Calculated properties

- Ta3Se8 [R-3, rhombohedral]: r²SCAN (remark: doubtful: it includes the strain energy of another functional's geometry) formation energy per atom -0.5 eV/atom
- MnFe2 [P-3m1, trigonal], -3% biaxial strain parallel to (0001): PET-OMat-S (machine-learned potential) volume per atom 11 Å³ per atom
- PtTe2 [P-3m1]: LDA electronic DOS in a window of about ±0.2 eV centered on the Fermi energy 0.432 states/eV per atom
- boron arsenide [P63/mmc, hexagonal]: PET-MAD-S 1.6 (machine-learned potential) energy difference ΔE with respect to the zincblende phase 1200 meV per atom
- W5Mo2 [Fmmm, orthorhombic], uniaxial strain ε = +2.4% along [010]: r²SCAN unit-cell edge length a 3.144 Å, b 4.586 Å, c-axis length 31.07 Å, ρ 16.47 g/cm^3, average nearest-neighbor distance ⟨dNN⟩ 2.717 Å, min. W–1NN distance 2.713 Å
- ordered W0.75Mo0.25S2 [P-6m2, hexagonal], pressure: 6 GPa: GFN1-xTB (tight binding) effective mass of electrons 1.18 m_e
- scheelite-type KTcO4 [I41/a]: MACE-MPA-0 (machine-learned potential) lowest Γ-point phonon frequency excluding acoustic modes (imaginary reported as negative) 78.32 cm^-1
- Pb2Hf2N3F3 [Pmmm, orthorhombic]: SevenNet-l3i5 (machine-learned potential) (remark: without LO-TO splitting) highest-frequency Γ mode without LO–TO splitting 700 cm^-1
- bcc cobalt: PBEsol electronic DOS in a window of about ±0.2 eV centered on the Fermi energy 1.466 states/eV per atom, average band velocity magnitude at EF 3.224 10⁵ m/s, near-EF spin polarization -79.86 %, maximum atom-resolved spin moment 1.754 μ_B [lab value: Co (Im-3m): ordered moment = 1.7 μB (film, for Co)]
- ZrNbN2 [P-6m2, hexagonal], +0.5% biaxial strain parallel to (0001): PBEsol lowest Γ-point phonon frequency excluding acoustic modes (imaginary reported as negative) 161.1 cm^-1
- CHfSiO6 [P1], +3% biaxial strain in the (100) plane: PBE (remark: doubtful) effective mass of electrons 2.18 m_e
- Mo2RhPt [Pmm2, orthorhombic], +0.8% biaxial strain parallel to (100): MACE-MPA-0 (machine-learned potential) volume per atom 15 Å³ per atom
- HfTe2 [P-3m1]: PBE+D3(BJ) (remark: doubtful) ρ 8.406 g/cm^3
- MgCdGe2O4 [P4mm]: rev-vdW-DF2 ρ 4.794 g/cm^3, average nearest-neighbor distance ⟨dNN⟩ 2.063 Å, unit-cell edge length a 3.778 Å, c-axis length 8.398 Å, average nearest-neighbor distance at the 4-coordinate Ge site 2.081 Å
- Nb4Ni4Si7 [I4/mmm, tetragonal]: PBE unit-cell edge length a 12.64 Å, c-axis length 5.019 Å [lab value: a = 12.571, c = 4.988 Å (Co4Zr4Ge7 type)]
- Mg4SeTe3 [R3m]: PBEsol volume per atom 31 Å³ per atom
- Ti2InCN2 [Cm, monoclinic], uniaxial strain ε = +1% along [100]: PBE unit-cell edge length a 13.92 Å, b 3.122 Å, c-axis length 6.324 Å, ρ 6.229 g/cm^3, average nearest-neighbor distance ⟨dNN⟩ 2.144 Å, min. C–1NN distance 2.073 Å
- ordered Sc0.625Al0.375N [P2/m, monoclinic], Pm configuration, 54% heteroatomic pairs: optB88-vdW computed bandgap 0.6 eV
- CrTaTe4 [P2/m, monoclinic], magnetic ordering: ferromagnetic: r²SCAN+rVV10 net magnetization 0.5 Bohr magnetons per atom
- CoNiGeSi [Pmm2, orthorhombic], -1.2% biaxial strain parallel to (010): PET-OMat-S (machine-learned potential) (remark: doubtful: it relaxed to a cell whose proportions differ from the given one's by over 8%) volume per atom 12 Å³ per atom
- Pt2PdSi [Pmc21, orthorhombic]: PBE (remark: doubtful: the cell's symmetry or starting geometry may have kept it from a lower structure) ρ 14.27 g/cm^3, average nearest-neighbor distance ⟨dNN⟩ 2.385 Å, unit-cell edge length a 2.835 Å, b 8.392 Å, c-axis length 5.133 Å, average nearest-neighbor distance at the 8-coordinate Pd site 2.729 Å
- Ga3AlSb4 [Pmm2]: PBEsol (remark: doubtful: the gap is so narrow that the bands may be inverted) reciprocal of the direction-averaged inverse hole effective mass 0.069 m_e
- Zn2SbI [P-6m2, hexagonal], constrained to the Zn2AsI lattice: PBEsol DOS at the Fermi level 0.308 states/eV per atom, average band velocity magnitude at EF 7.943 10⁵ m/s
- Ti2CN [P4/mmm, tetragonal], pressure: 8 GPa: PBEsol electronic DOS in a window of about ±0.2 eV centered on the Fermi energy 0.299 states/eV per atom, average band velocity magnitude at EF 6.208 10⁵ m/s
- TaTiRu2 [P4/mmm, tetragonal], +1.5% biaxial strain parallel to (100): MACE-MPA-0 (machine-learned potential) volume per atom 15 Å³ per atom
- gallium nitride [P63/mmc, hexagonal]: rVV10 volume per atom 16 Å³ per atom [lab value: GaN (P63mc): volume = 11.52 Å³/atom (diffraction)]
- ReSeTe, sheet: PBE (remark: doubtful) electron work function 3.5 eV
- Ni2Si [Fm-3m]: r²SCAN electronic DOS in a window of about ±0.2 eV centered on the Fermi energy 0.664 states/eV per atom, average band velocity magnitude at EF 4.421 10⁵ m/s
- B12PbSn [P4/mmm], at 6 GPa: PBE unit-cell edge length a 4.158 Å, c-axis length 8.317 Å, ρ 5.261 g/cm^3, average nearest-neighbor distance ⟨dNN⟩ 1.877 Å
- vacancy-ordered double perovskite rubidium hafnium chloride: MACE-MPA-0 (machine-learned potential) volume per atom 32 Å³ per atom
- FeCo2Pt [Cm, monoclinic], uniaxial strain ε = +1.5% along [001]: PBE computed bandgap 0.0 eV
- Mn2ZrTiO6 [R3, rhombohedral]: LDA unit-cell edge length a 5.180 Å, c-axis length 13.93 Å, ρ 5.309 g/cm^3, average nearest-neighbor distance ⟨dNN⟩ 1.972 Å, min. Ti–1NN distance 1.893 Å, d_max from Ti to its first coordination shell 2.070 Å